Calculated properties

Within rVV10, Mn$_3$Sn (Fm-3m, no. 225) (ε_[001] = -1.5%, uniaxial) (remark: not the ground state; doubtful) is found to have a M$_{orb}$ for the most magnetic atomic species of 0.022 Bohr magnetons, a strain energy per atom of 0.502 meV atom⁻¹ and a tension-positive uniaxial stress of -1.010 GPa.
Na$_2$FeO$_4$ (Cmcm, no. 63) was studied in DFT-PBEsol, where its magnetic moment equals 0.29 μ_B/atom.
Rb3K2LiSb2 (R-3m) was studied in PET-OMat-S+D3(BJ) (machine-learned potential), where its C$_{44}$ equals 3.75 GPa, its ν$_H$ equals 0.280, its polycrystalline longitudinal elastic wave velocity v$_l$ equals 2.679 km s⁻¹, its polycrystalline shear wave velocity equals 1.480 km s⁻¹ and its Debye temperature from elastic wave velocities equals 145.9 K.
CsUTiTe$_5$ (Pmma, no. 51) ((001) biaxial strain, ε = +0.8%) was studied in DFT-HSE06, where its magnetic moment equals 0.28 μ_B/atom.
RuIrNi4Al2C (P4/mmm) (+2.4% uniaxial strain along [110]) was studied in DFT-r2SCAN, where its density of states N(E) averaged over approximately E$_F$ ± 0.4 eV equals 0.582 states/eV per atom, its strain energy per atom equals 3.772 meV atom⁻¹ and its tension-positive uniaxial stress equals 4.034 GPa.
Fe$_9$Al$_8$In$_4$ (P1, no. 1) was studied in WC, where its magnetic moment equals 0.74 μ_B/atom.
Ba$_3$SrCu$_4$O$_8$ (Cm, no. 8) was studied in rSCAN, where its calculated VBM–CBM gap equals 0.00 eV.
Ir3Ge7-type Mo$_3$Sb$_7$ (ε_[001] = -2%, uniaxial) was studied in DFT (LDA), where its density of states N(E) averaged over approximately E$_F$ ± 0.4 eV equals 0.816 states/eV per atom.
Cu2ZnZrSe4 (I-42m) was studied in vdW-DF-cx, where its ΔH$_f$ equals -0.54 eV per atom.
BaMnO$_3$ (P-3m1, no. 164) was studied in DFT-HSE06 (remark: not the ground state; doubtful), where its electron band mass equals 1.52 m0.
CeScNi$_2$Bi$_2$ (P-4m2, no. 115) was studied in DFT-PBEsol, where its volumetric mass density equals 9.331 g cm⁻³, its mean distance to the closest neighbouring atom equals 2.742 angstrom, its lattice constant a equals 4.492 angstrom, its unit-cell parameter c equals 6.355 angstrom and its average nearest-neighbor distance at the 4-coordinate Sc site equals 2.723 angstrom.
RhTeBr (P3m1, no. 156) was studied in r2SCAN+rVV10, where its bulk modulus B$_0$ equals 33 GPa.
Within DFT-r2SCAN, Hf$_2$O (P-3m1, no. 164) (remark: doubtful: two programs disagree under PBEsol) is found to have an average volume per atom of 15.2 A^3/atom.
Experimentally, unstrained As2S3 (phase not stated) has a smallest direct gap of 2.9 eV (single crystal, optical absorption and reflectivity). As$_2$S$_3$ (P-1, no. 2) ((001) biaxial strain, ε = +2%) was studied in HSE06+D3, where its calculated minimum direct energy gap equals 3.078 eV, its strain energy per atom equals 2.909 meV atom⁻¹ and its direction-averaged in-plane stress σ$_{ip}$ (positive for tension) equals 0.933 GPa.
ZrCo5Al2 (R-3m) (on the lattice of VCo5Al2) was studied in DFT-r2SCAN (remark: doubtful), where its mean distance to the closest neighbouring atom equals 2.359 angstrom and its average nearest-neighbor distance at the 8-coordinate Zr site equals 2.511 angstrom.
Within DFT-r2SCAN, V2Cu3Pd3 (Fmmm) is found to have an average volume per atom of 13.7 A^3/atom.
Within HLE16, CdHg2Zn2S5 (R3m) is found to have a calculated minimum direct energy gap of 1.694 eV.
In$_6$AlSb$_7$ (R3, no. 146) was studied in DFT-HSE06, where its calculated minimum direct energy gap equals 0.563 eV and its harmonic mean of the directional hole effective masses equals 0.079 m0.
Cd$_3$W$_2$N$_6$ (I4/mmm, no. 139) was studied in DFT-r2SCAN, where its calculated VBM–CBM gap equals 0.00 eV.
FeSc$_2$Si$_2$ (Immm, no. 71) was studied in DFT-PBEsol, where its min. optical phonon freq. at Γ (imag. as negative) equals 136.0 cm^-1.
VNiAs (Pnma, no. 62) (+3% uniaxial deformation along [100], cell otherwise fixed) was studied in DFT-HSE06, where its calculated VBM–CBM gap equals 0.00 eV.
In the lab, Ga2Te5 (I4/m) shows a smallest direct gap of 1.36 eV (film, optical absorption corrected for scattering). Within DFT (LDA), Ga$_2$Te$_5$ (I4/m, no. 87) (ε_[100] = +1%, uniaxial) is found to have a calculated VBM–CBM gap of 0.94 eV.
Within DFT-HSE06, K$_2$CaMnV$_2$O$_8$ (P-3m1, no. 164) is found to have a volumetric mass density of 3.409 g cm⁻³, a mean distance to the closest neighbouring atom of 1.899 angstrom, a lattice constant a of 5.652 angstrom, a unit-cell parameter c of 7.095 angstrom and an average nearest-neighbor distance at the 6-coordinate Ca site of 2.650 angstrom.
SrMnAs$_2$ (I4/mmm, no. 139) (under 1.5 GPa pressure) was studied in rVV10, where its maximum site-projected spin moment equals 2.924 Bohr magnetons.
HfVS$_3$Se (Pm, no. 6) was studied in DFT (LDA), where its magnetic moment equals 0.17 μ_B/atom.
Within rev-vdW-DF2, VZr2Pt2S10 (P-3m1) is found to have a density of states N(E) averaged over approximately E$_F$ ± 0.4 eV of 0.259 states/eV per atom, a spin polarization around the Fermi energy of 58.59 % and a maximum site-projected spin moment of 1.169 Bohr magnetons.
Within HSE12s, CrB-type ScSi (Cmcm) (+1% biaxial strain in the (100) plane) is found to have a density of states N(E) averaged over approximately E$_F$ ± 0.2 eV of 0.409 states/eV per atom and a mean Fermi velocity ⟨v$_F$⟩ of 5.769 10⁵ m/s.
Within DFT-HSE06, CsNpAgS$_3$ (Cmcm, no. 63) (+3.6% biaxial (001) strain at constant perpendicular cell length) (remark: doubtful) is found to have a calculated VBM–CBM gap of 1.95 eV.
Within DFT-PBEsol, W4CoRhAl6 (P-3m1) is found to have an average volume per atom of 13.8 A^3/atom.
Within SG4, CuAg$_5$ (Cmmm, no. 65) is found to have a density of states N(E) averaged over approximately E$_F$ ± 0.2 eV of 0.293 states/eV per atom.
Within SevenNet-l3i5 (machine-learned potential), CaRhPtSi2 (I-4m2) (remark: without LO-TO splitting) is found to have a highest Γ-point phonon frequency of 367 cm^-1.
Within LDA+SOC, Ti$_6$NiAs$_2$ (P-62m, no. 189) is found to have a density of states N(E) averaged over approximately E$_F$ ± 0.2 eV of 0.824 states/eV per atom.